Relaxed structures from a DFT study of vanadium (V, which isn't a vacancy) on Sb's site in Sb2Se3 (Pnma)

They can include metastable forms and reference structures, such as a clean host or a free molecule. Learned potentials proposed many of the starting structures, and made any amorphous part.

A periodic cell (Sb47Se72V, charge +1, atomic moments summing to 1 μB), relaxed in r2SCAN+rVV10:
120
Lattice="0 11.9659 11.609 0 11.9659 -11.609 -12.0115 0 11.609" pbc="T T T"
Se -0.627 10.973 -7.301
Se -0.633 14.956 -7.296
Sb -1.713 8.972 -5.35
Sb -1.705 12.961 -5.335
Sb -6.337 10.977 -3.775
Se -2.532 6.979 -3.561
Se -2.505 10.967 -3.534
Se -2.51 14.952 -3.533
Se -8.512 10.958 -2.232
Sb -0.304 2.997 -1.999
Sb -0.368 6.978 -1.994
Sb -0.334 10.965 -1.973
Sb -0.334 14.951 -1.979
Sb -0.37 18.938 -1.993
Se -5.358 8.959 -1.463
Se -5.349 12.968 -1.472
Se -5.357 16.978 -1.465
Se -1.522 4.965 -0.626
Se -1.527 8.974 -0.614
Se -1.509 12.96 -0.605
Se -1.528 16.947 -0.615
Se -1.522 20.96 -0.623
Sb -7.755 8.916 -0.422
Sb -7.741 12.967 -0.446
Sb -4.28 6.982 0.408
Sb -4.281 18.969 0.406
Sb -4.242 10.975 0.475
Sb -4.24 14.971 0.476
Se -10.447 10.97 0.625
Se -6.633 6.945 1.516
Se -6.624 10.965 1.533
Se -6.623 14.974 1.532
Sb -11.639 12.97 1.964
Se -3.526 4.923 2.247
Se -3.526 21.022 2.246
Se -3.464 8.976 2.269
Se -3.456 12.97 2.286
Se -3.465 16.964 2.267
Se -9.46 8.98 3.543
Se -9.468 12.968 3.545
Se -9.465 16.951 3.547
Sb -5.67 8.947 3.735
Sb -5.673 17.002 3.73
Sb -5.662 12.971 3.795
Sb -5.707 4.953 3.917
Sb -5.707 20.991 3.915
Se -0.623 6.965 4.311
Se -0.619 10.967 4.303
Se -0.618 14.961 4.305
Se -0.617 18.96 4.305
Se -4.475 6.916 5.121
Se -4.478 19.025 5.122
Se -4.433 2.969 5.213
Se -4.504 10.947 5.187
Se -4.507 14.995 5.184
Se -4.432 22.967 5.213
Sb -10.256 10.97 5.342
Sb -10.262 14.96 5.347
Sb -10.249 6.986 5.353
Sb -10.254 18.947 5.355
Sb -1.716 8.986 6.234
Sb -1.719 12.963 6.24
Sb -1.714 16.941 6.231
Sb -1.72 4.988 6.263
Se -7.505 4.968 6.432
Se -7.556 12.968 6.397
Se -7.501 20.963 6.432
Se -7.506 0.999 6.455
Se -7.565 8.979 6.47
Se -7.569 16.953 6.473
Se -11.351 5.002 7.288
Se -11.348 8.973 7.311
Se -11.338 12.964 7.319
Se -11.354 16.956 7.317
Sb -6.315 10.974 7.667
Sb -6.31 14.956 7.663
Sb -6.338 2.986 7.832
Sb -6.365 6.989 7.847
Sb -6.364 18.936 7.846
Se -2.48 10.962 8.044
Se -2.481 14.967 8.04
Se -2.537 6.988 8.051
Se -8.514 3.009 9.376
Se -8.53 6.993 9.359
Se -8.53 18.94 9.359
Se -8.334 11.241 9.531
Se -8.327 14.693 9.534
Sb -0.305 10.956 9.614
Se -5.117 12.965 9.835
Se -5.335 8.967 10.1
Se -5.332 16.967 10.106
V -7.098 12.965 10.912
Se -1.46 12.964 10.972
Sb -7.755 5.049 11.185
Sb -7.725 9.125 11.154
Sb -7.724 16.811 11.152
Sb -4.187 10.949 12.08
Sb -4.184 14.999 12.079
Se -10.447 2.998 12.231
Se -10.461 6.981 12.226
Se -10.437 10.961 12.234
Se -10.435 14.967 12.229
Se -10.46 18.952 12.225
Se -6.712 11.223 12.791
Se -6.708 14.712 12.788
Se -6.637 7.027 13.12
Sb -11.635 4.994 13.587
Sb -11.636 8.984 13.582
Sb -11.605 12.969 13.586
Sb -11.629 16.953 13.579
Sb -11.638 20.944 13.59
Se -3.475 12.966 13.864
Se -9.466 8.969 15.16
Se -9.448 12.964 15.172
Se -9.464 16.956 15.158
Sb -5.63 12.97 15.518
Sb -10.248 10.965 16.967
Sb -10.246 14.964 16.966
Se -11.353 8.964 18.899
Se -11.349 12.964 18.902

A periodic cell (Sb47Se72V, atomic moments summing to 1.8 μB), relaxed in r2SCAN+rVV10:
120
Lattice="0 11.9659 11.609 0 11.9659 -11.609 -12.0115 0 11.609" pbc="T T T"
Se -0.636 10.97 -7.304
Se -0.639 14.953 -7.302
Sb -1.734 8.978 -5.363
Sb -1.736 12.964 -5.356
Sb -6.385 10.953 -3.809
Se -2.532 6.986 -3.557
Se -2.516 10.967 -3.553
Se -2.519 14.954 -3.554
Se -8.546 10.963 -2.244
Sb -0.332 3.002 -1.995
Sb -0.367 6.986 -1.981
Sb -0.346 10.969 -1.978
Sb -0.349 14.951 -1.98
Sb -0.375 18.932 -1.983
Se -5.381 8.966 -1.493
Se -5.376 12.962 -1.489
Se -5.383 16.962 -1.496
Se -1.537 4.986 -0.628
Se -1.542 8.985 -0.621
Se -1.537 12.962 -0.627
Se -1.546 16.939 -0.621
Se -1.541 20.939 -0.628
Sb -7.759 8.941 -0.443
Sb -7.758 12.957 -0.438
Sb -4.276 10.964 0.441
Sb -4.277 14.972 0.44
Sb -4.273 6.956 0.458
Sb -4.277 18.982 0.455
Se -10.469 10.957 0.627
Se -6.666 6.942 1.491
Se -6.655 10.958 1.502
Se -6.656 14.968 1.5
Sb -11.649 12.962 1.977
Se -3.529 4.932 2.213
Se -3.486 12.965 2.241
Se -3.539 20.998 2.215
Se -3.502 8.958 2.257
Se -3.506 16.97 2.255
Se -9.483 8.968 3.553
Se -9.482 12.964 3.555
Se -9.486 16.953 3.554
Sb -5.655 4.984 3.809
Sb -5.674 8.987 3.813
Sb -5.645 12.974 3.826
Sb -5.673 16.958 3.814
Sb -5.665 20.959 3.822
Se -0.641 6.978 4.306
Se -0.646 10.97 4.318
Se -0.646 14.954 4.32
Se -0.638 18.942 4.303
Se -4.462 2.977 5.168
Se -4.507 6.949 5.161
Se -4.475 10.962 5.173
Se -4.474 14.978 5.176
Se -4.505 18.989 5.16
Se -4.463 22.962 5.166
Sb -10.268 6.98 5.356
Sb -10.264 10.966 5.356
Sb -10.268 14.957 5.359
Sb -10.271 18.941 5.358
Sb -1.742 4.981 6.244
Sb -1.748 8.977 6.247
Sb -1.747 16.951 6.249
Sb -1.753 12.966 6.251
Se -7.543 0.99 6.425
Se -7.557 4.973 6.429
Se -7.543 12.954 6.439
Se -7.561 20.937 6.432
Se -7.574 9.008 6.48
Se -7.575 16.906 6.484
Se -11.377 4.996 7.293
Se -11.366 8.975 7.293
Se -11.363 12.962 7.299
Se -11.374 16.951 7.294
Sb -6.382 2.983 7.799
Sb -6.405 6.977 7.798
Sb -6.364 10.989 7.832
Sb -6.366 14.914 7.836
Sb -6.403 18.924 7.799
Se -2.538 6.973 8.047
Se -2.515 10.961 8.054
Se -2.511 14.965 8.056
Se -8.545 2.99 9.364
Se -8.558 7.002 9.367
Se -8.557 18.922 9.366
Se -8.435 11.183 9.534
Se -8.441 14.734 9.534
Sb -0.338 10.952 9.613
Se -5.232 12.964 10.033
Se -5.375 8.973 10.088
Se -5.377 16.951 10.087
Se -1.48 12.964 10.983
V -7.46 12.961 11.149
Sb -7.762 5.006 11.165
Sb -7.752 9.048 11.158
Sb -7.755 16.868 11.156
Sb -4.251 11.029 11.899
Sb -4.254 14.898 11.891
Se -10.469 2.998 12.236
Se -10.482 6.988 12.235
Se -10.467 10.98 12.235
Se -10.463 14.938 12.232
Se -10.484 18.933 12.233
Se -6.715 11.158 12.852
Se -6.717 14.767 12.854
Se -6.667 7.014 13.098
Sb -11.657 4.991 13.595
Sb -11.656 8.986 13.596
Sb -11.658 12.963 13.599
Sb -11.652 16.939 13.594
Sb -11.657 20.936 13.597
Se -3.498 12.964 13.784
Se -9.489 8.975 15.165
Se -9.495 12.961 15.176
Se -9.487 16.945 15.163
Sb -5.624 12.973 15.421
Sb -10.272 10.961 16.975
Sb -10.272 14.957 16.975
Se -11.379 8.962 18.903
Se -11.38 12.961 18.909

A periodic cell (Sb47Se72V, atomic moments summing to 1.8 μB), relaxed in r2SCAN+rVV10:
120
Lattice="0 11.9659 11.609 0 11.9659 -11.609 -12.0115 0 11.609" pbc="T T T"
Se -0.637 11.025 -7.335
Se -0.653 15.014 -7.3
Se -4.46 11.128 -6.449
Sb -1.739 9.007 -5.382
Sb -1.738 13.003 -5.37
Sb -6.394 11.081 -3.789
Se -2.536 7.043 -3.581
Se -2.519 11.005 -3.574
Se -2.53 14.984 -3.553
Se -8.553 11.101 -2.228
Sb -0.34 3.064 -2.007
Sb -0.38 7.041 -1.991
Sb -0.361 11.012 -1.984
Sb -0.357 14.989 -1.985
Sb -0.386 18.977 -1.98
Se -5.397 9.094 -1.492
Se -5.383 13.088 -1.459
Se -1.552 5.055 -0.642
Se -1.56 9.036 -0.63
Se -1.548 12.995 -0.634
Se -1.546 16.969 -0.619
Se -1.547 20.994 -0.627
Sb -7.768 9.063 -0.433
Sb -7.774 13.096 -0.425
Sb -4.284 11.102 0.45
Sb -4.284 15.124 0.446
Sb -4.279 7.082 0.465
Sb -4.28 19.146 0.462
Se -10.486 11.025 0.626
Se -6.676 7.06 1.486
Se -6.655 11.075 1.527
Se -6.653 15.1 1.527
Sb -11.671 13.026 1.964
Se -3.544 5.048 2.208
Se -3.482 13.092 2.244
Se -3.557 21.143 2.201
Se -3.502 9.068 2.261
Se -3.501 17.12 2.252
Se -9.478 9.026 3.53
Se -9.491 13.034 3.532
Se -9.504 17.015 3.551
Sb -5.667 5.095 3.827
Sb -5.68 9.102 3.8
Sb -5.655 13.099 3.803
Sb -5.681 17.093 3.785
Sb -5.673 21.095 3.822
Se -0.664 7.024 4.328
Se -0.669 11.013 4.335
Se -0.648 14.995 4.312
Se -0.625 18.985 4.257
Se -4.458 3.088 5.165
Se -4.519 7.057 5.167
Se -4.49 11.079 5.168
Se -4.486 15.116 5.157
Se -4.519 19.131 5.157
Sb -10.267 7.028 5.335
Sb -10.268 11.014 5.333
Sb -10.277 14.99 5.351
Sb -10.29 18.973 5.37
Sb -1.758 12.99 6.241
Sb -1.75 16.97 6.231
Sb -1.758 5.021 6.254
Sb -1.773 9.013 6.267
Se -7.544 1.111 6.423
Se -7.56 5.076 6.43
Se -7.557 13.084 6.412
Se -7.567 21.08 6.434
Se -7.585 9.12 6.477
Se -7.585 17.05 6.462
Se -11.377 5.053 7.272
Se -11.361 9.023 7.252
Se -11.364 13.005 7.281
Se -11.39 16.994 7.307
Sb -6.394 3.103 7.819
Sb -6.414 7.095 7.803
Sb -6.376 11.115 7.809
Sb -6.369 15.057 7.78
Sb -6.405 19.062 7.792
Se -2.519 15.033 8.042
Se -2.559 7.016 8.065
Se -2.53 11.022 8.063
Se -8.553 3.103 9.377
Se -8.57 7.111 9.361
Se -8.564 19.063 9.359
Se -8.455 11.329 9.513
Se -8.448 14.88 9.487
Sb -0.341 11.006 9.613
Se -5.253 13.103 10.014
Se -5.393 5.116 10.112
Se -5.391 9.105 10.06
Se -5.383 17.084 10.063
Se -1.492 13.034 10.972
Sb -7.762 9.231 11.145
V -7.486 13.137 11.123
Sb -7.76 16.998 11.126
Sb -7.769 5.174 11.167
Sb -4.269 11.196 11.851
Sb -4.26 15.043 11.883
Se -10.484 3.069 12.23
Se -10.493 7.046 12.233
Se -10.482 11.005 12.234
Se -10.447 14.948 12.216
Se -10.488 18.976 12.231
Se -6.738 11.306 12.812
Se -6.727 14.903 12.829
Se -6.677 7.155 13.09
Sb -11.672 5.053 13.591
Sb -11.675 9.03 13.595
Sb -11.656 13.004 13.591
Sb -11.631 16.974 13.593
Sb -11.667 20.985 13.599
Se -3.526 13.095 13.763
Se -9.515 9.023 15.175
Se -9.503 12.992 15.18
Se -9.471 16.974 15.155
Sb -5.635 13.095 15.439
Sb -10.288 10.997 16.984
Sb -10.273 14.995 16.976
Se -11.402 9.011 18.924
Se -11.392 13.019 18.917

A periodic cell (Sb23Se36V, charge +2), relaxed in HSE06:
60
Lattice="0 0 -11.609 0 -11.9659 0 -12.0115 0 0" pbc="T T T"
Sb -4.326 -4.968 -11.28
Sb -4.191 -8.922 -11.121
Sb -4.196 -1.017 -11.091
Se -10.458 -8.995 -10.962
Se -10.489 -5.027 -10.99
Se -10.477 -1.055 -10.959
Se -6.723 -9.252 -10.465
Se -6.727 -0.704 -10.447
Se -6.673 -5.002 -10.17
Sb -11.621 -10.996 -9.642
Sb -11.623 -7.011 -9.629
Sb -11.643 -3.027 -9.632
Se -3.596 -7.035 -9.366
Se -3.517 -10.964 -9.323
Se -3.622 -2.936 -9.344
Se -9.534 -10.98 -8.005
Se -9.529 -6.984 -8.01
Se -9.545 -3.011 -8.016
Sb -5.681 -10.944 -7.761
Sb -5.737 -6.974 -7.763
Sb -5.77 -2.985 -7.749
Se -0.661 -8.962 -7.272
Se -0.66 -4.982 -7.255
Se -0.664 -1 -7.278
Se -4.548 -4.972 -6.544
Se -4.544 -8.953 -6.404
Se -4.583 -0.984 -6.4
Sb -10.323 -8.991 -6.247
Sb -10.317 -4.999 -6.238
Sb -10.326 -1.017 -6.247
Sb -1.728 -6.962 -5.36
Sb -1.73 -2.965 -5.359
Sb -1.722 -10.945 -5.345
Se -7.586 -10.985 -5.188
Se -7.563 -7.008 -5.085
Se -7.577 -2.994 -5.114
Se -11.388 -10.97 -4.307
Se -11.412 -6.963 -4.291
Se -11.408 -3.004 -4.301
Sb -6.364 -9.014 -3.908
Sb -6.372 -0.995 -3.927
Sb -6.4 -4.994 -3.704
Se -2.489 -8.962 -3.568
Se -2.57 -4.968 -3.583
Se -2.495 -0.975 -3.569
Se -8.524 -4.974 -2.177
Se -8.266 -9.309 -1.979
Sb -0.379 -8.936 -1.984
Sb -0.473 -4.955 -1.998
Sb -0.386 -0.969 -1.974
Se -8.271 -0.684 -1.96
Se -5.138 -10.986 -1.726
Se -5.338 -6.965 -1.479
Se -5.347 -3.004 -1.477
V -7.055 -10.977 -0.674
Se -1.495 -10.927 -0.609
Se -1.564 -6.97 -0.608
Se -1.573 -2.925 -0.604
Sb -7.704 -7.025 -0.418
Sb -7.707 -2.957 -0.419

A periodic cell (Sb23Se36V, charge +1, net moment 1 μB), relaxed in HSE06:
60
Lattice="0 0 -11.609 0 -11.9659 0 -12.0115 0 0" pbc="T T T"
Sb -4.356 -4.965 -11.241
Sb -4.207 -8.919 -11.132
Sb -4.219 -1.015 -11.109
Se -10.457 -8.999 -10.954
Se -10.498 -5.025 -10.972
Se -10.48 -1.058 -10.95
Se -6.703 -9.213 -10.407
Se -6.712 -0.747 -10.394
Se -6.653 -4.995 -10.09
Sb -11.626 -11 -9.634
Sb -11.638 -7.014 -9.63
Sb -11.662 -3.032 -9.63
Se -3.553 -7.039 -9.372
Se -3.581 -2.924 -9.354
Se -3.494 -10.96 -9.348
Se -9.532 -10.983 -8.008
Se -9.536 -6.99 -8.018
Se -9.553 -3.011 -8.023
Sb -5.634 -10.943 -7.76
Sb -5.702 -6.962 -7.794
Sb -5.732 -2.984 -7.778
Se -0.657 -8.968 -7.267
Se -0.658 -4.986 -7.262
Se -0.661 -0.997 -7.272
Se -4.537 -4.966 -6.537
Se -4.516 -8.944 -6.41
Se -4.551 -0.983 -6.405
Sb -10.314 -8.994 -6.246
Sb -10.312 -5.002 -6.244
Sb -10.317 -1.023 -6.244
Sb -1.726 -10.948 -5.35
Sb -1.731 -6.966 -5.358
Sb -1.733 -2.966 -5.358
Se -7.57 -10.987 -5.182
Se -7.567 -7.013 -5.124
Se -7.585 -2.988 -5.137
Se -11.388 -10.97 -4.312
Se -11.405 -6.966 -4.304
Se -11.401 -3.006 -4.314
Sb -6.394 -9.004 -3.875
Sb -6.403 -1.004 -3.882
Sb -6.466 -4.995 -3.709
Se -2.476 -8.961 -3.565
Se -2.551 -4.97 -3.578
Se -2.48 -0.981 -3.566
Se -8.567 -4.979 -2.188
Se -8.325 -9.245 -2.014
Sb -0.354 -8.937 -1.998
Sb -0.443 -4.955 -1.999
Sb -0.36 -0.97 -1.984
Se -8.332 -0.739 -1.999
Se -5.125 -10.974 -1.739
Se -5.374 -6.956 -1.461
Se -5.383 -3.011 -1.462
V -7.071 -10.972 -0.656
Se -1.47 -10.929 -0.624
Se -1.545 -6.969 -0.625
Se -1.555 -2.93 -0.621
Sb -7.745 -7.078 -0.413
Sb -7.754 -2.909 -0.421

A periodic cell (Sb23Se36V, net moment 2 μB), relaxed in HSE06:
60
Lattice="0 0 -11.609 0 -11.9659 0 -12.0115 0 0" pbc="T T T"
Sb -4.264 -8.959 -11.243
Sb -4.334 -4.952 -11.174
Sb -4.269 -0.956 -11.234
Se -10.458 -9.023 -10.944
Se -10.5 -5.032 -10.949
Se -10.482 -1.055 -10.936
Se -6.7 -9.146 -10.349
Se -6.704 -0.798 -10.345
Se -6.655 -4.983 -10.085
Sb -11.637 -11.011 -9.614
Sb -11.64 -7.027 -9.615
Sb -11.664 -3.041 -9.61
Se -3.501 -10.952 -9.427
Se -3.543 -7.026 -9.414
Se -3.567 -2.92 -9.399
Se -9.526 -10.991 -8.007
Se -9.529 -7.003 -8.019
Se -9.543 -3.015 -8.022
Sb -5.588 -10.937 -7.772
Sb -5.649 -6.958 -7.812
Sb -5.672 -2.963 -7.787
Se -0.639 -8.979 -7.26
Se -0.637 -4.997 -7.272
Se -0.642 -1.003 -7.264
Se -4.527 -4.955 -6.503
Se -4.47 -8.941 -6.436
Se -4.486 -0.967 -6.432
Sb -10.289 -9.001 -6.235
Sb -10.289 -5.013 -6.239
Sb -10.291 -1.032 -6.235
Sb -1.725 -6.974 -5.356
Sb -1.726 -2.97 -5.355
Sb -1.72 -10.953 -5.349
Se -7.53 -10.985 -5.165
Se -7.565 -7.022 -5.143
Se -7.58 -2.97 -5.144
Se -11.377 -10.977 -4.309
Se -11.389 -6.977 -4.315
Se -11.385 -3.012 -4.322
Sb -6.41 -9.01 -3.777
Sb -6.504 -4.996 -3.759
Sb -6.417 -0.99 -3.779
Se -2.467 -8.965 -3.563
Se -2.518 -4.978 -3.573
Se -2.463 -0.991 -3.565
Se -8.584 -4.976 -2.197
Se -8.424 -9.17 -2.061
Sb -0.336 -8.94 -2.001
Sb -0.405 -4.961 -1.991
Sb -0.336 -0.979 -1.99
Se -8.426 -0.796 -2.044
Se -5.194 -10.961 -1.652
Se -5.408 -6.949 -1.482
Se -5.407 -3.005 -1.479
Se -1.451 -10.939 -0.633
Se -1.527 -6.968 -0.637
Se -1.533 -2.946 -0.635
V -7.3 -10.956 -0.54
Sb -7.762 -7.066 -0.426
Sb -7.762 -2.902 -0.426

A periodic cell (Sb23Se36V, charge -1, net moment 3 μB), relaxed in HSE06:
60
Lattice="0 0 -11.609 0 -11.9659 0 -12.0115 0 0" pbc="T T T"
Sb -4.309 -9.013 -11.371
Sb -4.311 -0.899 -11.359
Sb -4.28 -4.948 -11.091
Se -10.466 -9.038 -10.94
Se -10.504 -5.038 -10.931
Se -10.493 -1.057 -10.931
Se -6.669 -9.075 -10.299
Se -6.671 -0.85 -10.296
Se -6.622 -4.973 -10.059
Sb -11.645 -11.019 -9.6
Sb -11.644 -7.035 -9.598
Sb -11.669 -3.048 -9.588
Se -3.497 -10.943 -9.492
Se -3.49 -6.989 -9.416
Se -3.511 -2.939 -9.402
Se -9.529 -10.998 -8.009
Se -9.521 -7.016 -8.021
Se -9.536 -3.02 -8.022
Sb -5.547 -10.928 -7.826
Sb -5.577 -6.941 -7.843
Sb -5.601 -2.958 -7.818
Se -0.629 -8.991 -7.256
Se -0.62 -5.007 -7.287
Se -0.631 -1.005 -7.261
Se -4.445 -8.948 -6.454
Se -4.452 -0.943 -6.457
Se -4.527 -4.943 -6.442
Sb -10.274 -9.011 -6.226
Sb -10.278 -5.027 -6.236
Sb -10.277 -1.045 -6.226
Sb -1.725 -10.961 -5.358
Sb -1.729 -6.981 -5.357
Sb -1.729 -2.979 -5.356
Se -7.558 -10.978 -5.147
Se -7.576 -7.026 -5.148
Se -7.584 -2.952 -5.147
Se -11.376 -10.984 -4.314
Se -11.38 -6.988 -4.329
Se -11.375 -3.018 -4.338
Sb -6.529 -4.995 -3.772
Sb -6.466 -8.998 -3.733
Sb -6.475 -0.988 -3.73
Se -2.458 -8.964 -3.567
Se -2.487 -4.983 -3.571
Se -2.456 -1.006 -3.569
Se -8.601 -4.966 -2.197
Se -8.502 -9.093 -2.076
Se -8.504 -0.857 -2.059
Sb -0.319 -8.942 -2.006
Sb -0.368 -4.966 -1.982
Sb -0.322 -0.987 -1.994
Se -5.216 -10.948 -1.568
Se -5.429 -6.947 -1.508
Se -5.426 -2.992 -1.498
Se -1.447 -10.944 -0.651
Se -1.512 -6.963 -0.651
Se -1.52 -2.961 -0.65
V -7.508 -10.949 -0.423
Sb -7.765 -7.067 -0.427
Sb -7.763 -2.887 -0.419

A periodic cell (Sb23Se36V, charge -2, net moment 4 μB), relaxed in HSE06:
60
Lattice="0 0 -11.609 0 -11.9659 0 -12.0115 0 0" pbc="T T T"
Sb -4.332 -8.856 -11.35
Sb -4.379 -0.71 -11.398
Se -10.08 -9.723 -11.264
Sb -4.278 -4.778 -11.068
Se -10.488 -5.136 -10.894
Se -10.503 -1.319 -10.899
Se -6.676 -8.896 -10.272
Se -6.745 -0.685 -10.317
Se -6.634 -4.827 -10.051
Sb -11.533 -11.17 -9.755
Sb -11.683 -7.086 -9.615
Sb -11.725 -3.222 -9.587
Se -3.533 -10.817 -9.494
Se -3.48 -6.837 -9.413
Se -3.535 -2.79 -9.39
Se -9.523 -11.142 -7.97
Se -9.578 -7.105 -7.982
Se -9.602 -3.161 -7.961
Sb -5.594 -6.8 -7.877
Sb -5.584 -10.791 -7.835
Sb -5.626 -2.822 -7.822
Se -0.684 -9.107 -7.2
Se -0.68 -5.122 -7.153
Se -0.687 -1.137 -7.195
Se -4.452 -8.815 -6.487
Se -4.473 -0.805 -6.465
Se -4.548 -4.8 -6.448
Sb -10.311 -9.158 -6.241
Sb -10.323 -1.185 -6.204
Sb -10.317 -5.177 -6.147
Sb -1.738 -3.176 -5.36
Sb -1.747 -11.119 -5.296
Sb -1.735 -7.187 -5.288
Se -7.533 -6.87 -5.198
Se -7.551 -10.829 -5.131
Se -7.588 -2.823 -5.135
Se -11.389 -11.105 -4.255
Se -11.387 -7.126 -4.247
Se -11.42 -3.122 -4.236
Sb -6.403 -8.829 -3.801
Sb -6.517 -4.855 -3.78
Sb -6.494 -0.853 -3.704
Se -2.451 -9.109 -3.484
Se -2.523 -5.124 -3.506
Se -2.511 -1.112 -3.507
Se -8.461 -8.881 -2.196
Se -8.609 -4.848 -2.227
Se -8.542 -0.704 -2.067
Sb -0.246 -9.136 -1.953
Sb -0.389 -5.101 -1.98
Sb -0.376 -1.125 -1.999
Se -5.314 -10.793 -1.535
Se -5.406 -6.797 -1.524
Se -5.434 -2.845 -1.517
Se -1.47 -11.065 -0.588
Se -1.441 -7.129 -0.603
Se -1.538 -3.102 -0.609
Sb -7.763 -6.898 -0.494
V -7.685 -10.715 -0.413
Sb -7.767 -2.709 -0.421

A periodic cell (Sb23Se36V, charge +2), relaxed in DD-RSH-CAM:
60
Lattice="0 0 -11.609 0 -11.9659 0 -12.0115 0 0" pbc="T T T"
Sb -4.321 -4.969 -11.272
Sb -4.184 -8.925 -11.126
Sb -4.189 -1.016 -11.097
Se -10.457 -8.997 -10.969
Se -10.491 -5.03 -10.998
Se -10.476 -1.058 -10.965
Se -6.73 -9.261 -10.472
Se -6.733 -0.695 -10.453
Se -6.678 -5.003 -10.16
Sb -11.632 -10.997 -9.646
Sb -11.636 -7.013 -9.633
Sb -11.656 -3.028 -9.636
Se -3.59 -7.037 -9.359
Se -3.509 -10.965 -9.318
Se -3.617 -2.935 -9.337
Se -9.529 -10.981 -8.013
Se -9.526 -6.984 -8.016
Se -9.542 -3.012 -8.023
Sb -5.69 -10.944 -7.758
Sb -5.747 -6.97 -7.757
Sb -5.781 -2.987 -7.742
Se -0.665 -8.961 -7.276
Se -0.663 -4.982 -7.259
Se -0.668 -1 -7.283
Se -4.543 -4.971 -6.536
Se -4.539 -8.95 -6.396
Se -4.577 -0.983 -6.394
Sb -10.318 -8.992 -6.247
Sb -10.312 -4.999 -6.237
Sb -10.321 -1.016 -6.247
Sb -1.734 -6.96 -5.361
Sb -1.736 -2.966 -5.36
Sb -1.726 -10.945 -5.347
Se -7.584 -10.985 -5.198
Se -7.565 -7.009 -5.093
Se -7.581 -2.995 -5.123
Se -11.384 -10.97 -4.302
Se -11.409 -6.964 -4.286
Se -11.404 -3.004 -4.297
Sb -6.35 -9.014 -3.915
Sb -6.36 -0.997 -3.933
Sb -6.393 -4.994 -3.704
Se -2.489 -8.962 -3.562
Se -2.574 -4.967 -3.577
Se -2.496 -0.974 -3.562
Se -8.531 -4.974 -2.182
Se -8.268 -9.321 -1.976
Sb -0.366 -8.935 -1.981
Sb -0.461 -4.954 -1.996
Sb -0.373 -0.968 -1.97
Se -8.273 -0.672 -1.955
Se -5.142 -10.986 -1.727
Se -5.338 -6.963 -1.483
Se -5.348 -3.006 -1.481
V -7.059 -10.976 -0.674
Se -1.495 -10.925 -0.603
Se -1.565 -6.969 -0.601
Se -1.574 -2.921 -0.597
Sb -7.713 -7.026 -0.415
Sb -7.717 -2.955 -0.414

A periodic cell (Sb23Se36V, charge +2), relaxed in DD-RSH-CAM with forces of up to 0.17 eV/Å left:
60
Lattice="0 0 -11.609 0 -11.9659 0 -12.0115 0 0" pbc="T T T"
Sb -4.282 -8.993 -11.181
Sb -4.37 -4.979 -11.232
Sb -4.3 -0.975 -11.166
Se -10.482 -5.004 -10.961
Se -10.436 -8.995 -10.95
Se -10.461 -1.029 -10.947
Se -6.734 -9.166 -10.331
Se -6.747 -0.795 -10.321
Se -6.654 -4.991 -10.061
Sb -11.657 -10.981 -9.65
Sb -11.666 -6.992 -9.645
Sb -11.69 -3.009 -9.646
Se -3.498 -10.969 -9.377
Se -3.542 -7.076 -9.413
Se -3.558 -2.9 -9.392
Se -9.534 -6.982 -8.05
Se -9.554 -2.995 -8.055
Se -9.527 -10.971 -8.039
Sb -5.664 -6.966 -7.802
Sb -5.692 -2.984 -7.79
Sb -5.619 -10.948 -7.719
Se -0.662 -8.972 -7.282
Se -0.66 -4.987 -7.301
Se -0.666 -0.997 -7.29
Se -4.505 -4.97 -6.522
Se -4.482 -8.956 -6.391
Se -4.504 -0.983 -6.393
Sb -10.303 -8.979 -6.26
Sb -10.305 -4.993 -6.264
Sb -10.309 -1.01 -6.263
Sb -1.698 -10.963 -5.327
Sb -1.704 -6.986 -5.331
Sb -1.706 -2.976 -5.339
Se -7.568 -10.981 -5.175
Se -7.58 -2.983 -5.157
Se -7.573 -7.009 -5.141
Se -11.342 -10.968 -4.289
Se -11.353 -6.963 -4.296
Se -11.349 -3.005 -4.31
Sb -6.418 -9.012 -3.8
Sb -6.49 -4.987 -3.763
Sb -6.419 -0.974 -3.808
Se -2.505 -4.979 -3.551
Se -2.441 -8.966 -3.539
Se -2.453 -0.997 -3.543
Se -8.577 -4.982 -2.203
Se -8.433 -9.176 -2.056
Se -8.431 -0.802 -2.053
Sb -0.29 -8.953 -1.973
Sb -0.367 -4.968 -1.973
Sb -0.302 -0.988 -1.971
Se -5.185 -10.971 -1.695
Se -5.374 -6.964 -1.489
Se -5.378 -3.006 -1.486
V -7.274 -10.967 -0.559
Se -1.464 -10.941 -0.639
Se -1.53 -6.973 -0.643
Se -1.546 -2.944 -0.641
Sb -7.752 -7.08 -0.427
Sb -7.76 -2.901 -0.432
